Computed values

KAgTe (P63/mmc, no. 194) by PBEsol -> average volume per atom 30.9 Å³/atom
GaIn2Sb3 (P3m1, no. 156) by PET-OMAD-S (machine-learned potential) -> average volume per atom 32.6 Å³/atom
AlB3N2As2 (Cmm2, no. 35) by GFN1-xTB (tight binding) (remark: doubtful: it relaxed to a cell whose proportions differ from the given one's by over 8%) -> average volume per atom 10.8 Å³/atom
L12 NiPt3 (Pm-3m, no. 221) by LDA -> average volume per atom 13.7 Å³/atom
TiSnO4 (I41/amd) by HSE06 -> average volume per atom 12.0 Å³/atom
WC-type NbN (P-6m2, no. 187), under an applied pressure of 2.5 GPa by r2SCAN -> average volume per atom 10.8 Å³/atom; vs observed: NbN (P-6m2) at ambient pressure: volume 10.44 Å³/atom (diffraction)
Nb2VMn3 (P4/mmm, no. 123), +3% biaxial strain parallel to (110) by SOGGA -> average volume per atom 13.4 Å³/atom
Cd3HgTe4 (P-43m, no. 215) by PET-MAD-S 1.6 (machine-learned potential) -> average volume per atom 35.3 Å³/atom
Sr2PtO4 (Cmmm, no. 65) by r2SCAN -> average volume per atom 16.9 Å³/atom
La2TeH4 (R-3m, no. 166) by PBEsol -> average volume per atom 16.0 Å³/atom
CaSi2Al2 (P4/nmm, no. 129) by PET-OMat-S (machine-learned potential) -> average volume per atom 20.0 Å³/atom; vs observed: CaSi2Al2 (P-3m1): volume 21.11 Å³/atom (diffraction)
beta-GaS (P63/mmc, no. 194) by r2SCAN+D3(BJ) -> average volume per atom 21.4 Å³/atom; vs observed: volume 21.57 Å³/atom (diffraction)
CuBS2 (I-42d) by vdW-DF2 -> average volume per atom 15.3 Å³/atom
Al2GaP3 (P3m1, no. 156) by PBEsol -> average volume per atom 20.3 Å³/atom
Ti4Ta4SiGe3 (Amm2), +2.4% biaxial strain in the (100) plane by PBEsol -> average volume per atom 17.2 Å³/atom
HfTaMg2 (P4/mmm, no. 123) by PBEsol -> average volume per atom 19.6 Å³/atom
Ta2HfSiC4 (P3m1, no. 156) by PBEsol -> average volume per atom 13.4 Å³/atom
Cs2TlVSe4 (I-42m), -2.25% uniaxial strain along [110] by LDA -> average volume per atom 31.9 Å³/atom
Y2PdAl6 (P-3m1) by optB88-vdW -> average volume per atom 19.2 Å³/atom
SrSiNb2O8 (C2/m, no. 12) by PBEsol -> average volume per atom 14.3 Å³/atom
ZrAl3-type Pd3In, +2% [001] uniaxial strain by HSE06 -> average volume per atom 16.1 Å³/atom
KMg4Bi3 (P4/mmm) by PET-MAD-S 1.6+D3(BJ) (machine-learned potential) -> average volume per atom 31.3 Å³/atom
CsCl-type CsI by LDA -> average volume per atom 42.5 Å³/atom; vs observed: volume 47.62 Å³/atom (diffraction)
HfMoSi (Ima2, no. 46) by PET-OMat-S (machine-learned potential) -> average volume per atom 16.5 Å³/atom